Calculated properties

Calculations on Ag2PbBiI (space group P3m1, No. 156) with rev-vdW-DF2 (remark: without LO-TO splitting) yield a top zone-centre optical mode of 128 cm⁻¹. Calculations on ordered Hf1.5Zr0.5N (space group Amm2, No. 38) (20 GPa) with DFT (r2SCAN) yield a lattice parameter along the a axis of 3.172 Å, a length of lattice vector b of 7.301 Å, a c-axis lattice parameter of 7.378 Å, a crystal density of 12.72 g/cm^3, an avg. NN distance r_NN of 2.160 Å and a shortest Zr–neighbor distance in the first coordination shell of 2.191 Å. With DFT-PBEsol, we obtain for an isolated sheet of CaGeBr5Cl an avg. NN distance r_NN of 2.480 Å, a separation of the outermost nuclei along the surface normal of 3.009 Å, a lattice parameter along the a axis of 6.785 Å, a length of lattice vector b of 6.855 Å and a mean bond length between the Ca site and its 6 nearest neighbours of 2.844 Å. With PW91, we obtain for A15 Mo3Ga (space group Pm-3n) (+0.75% biaxial strain in the (001) plane) a density of states N(E) averaged over approximately E_F ± 0.2 eV of 0.467 states/eV per atom. Calculations on ordered Hf0.25Ti0.25Zr0.5Se2 (space group I-42m, No. 121) with DFT-PBE yield a volume per atom of 24.0 Å^3/atom. With MACE-MPA-0+D3(BJ) (machine-learned potential), we obtain for zirconium(IV) silicate (space group Imm2, No. 44) an enthalpy of formation of -3.04 eV atom⁻¹. As measured, ZrSiO4 (phase not stated) has a formation enthalpy of -2033 kJ/mol, or -3.512 eV/atom (298 K). Calculations on rhombohedral potassium metaniobate (space group R3m, No. 160) with DFT-PBEsol yield a volume per atom of 13.1 Å^3/atom. In the lab, KNbO3 (P4mm) shows a volume of 12.98 Å³/atom (diffraction). With DFT (r2SCAN), we obtain for LaYAlGaO6 (space group R3, No. 146) (+3% isotropic strain within the (0001) plane) a hole effective mass (harmonic mean over directions) of 1.127 mₑ. With HSEsol, we obtain for an isolated sheet of stannic sulfide (both in-plane lattice constants changed by +4%) a computed minimum vertical band gap of 2.600 eV. With DFT (r2SCAN), we obtain for ordered CdS0.25Se0.5Te0.25 (space group P3m1, No. 156) (-1% isotropic strain within the (0001) plane) a volume per atom of 29.2 Å^3/atom. With PET-OMAD-S (machine-learned potential), we obtain for D022-TiGa3 (space group I4/mmm) (remark: without LO-TO splitting) a top zone-centre optical mode of 266 cm⁻¹. Calculations on TaNb2VC2 (space group Cm, No. 8) (+2.4% axial strain in the [100] direction) with DFT (r2SCAN) yield a computed band gap of 0.00 eV.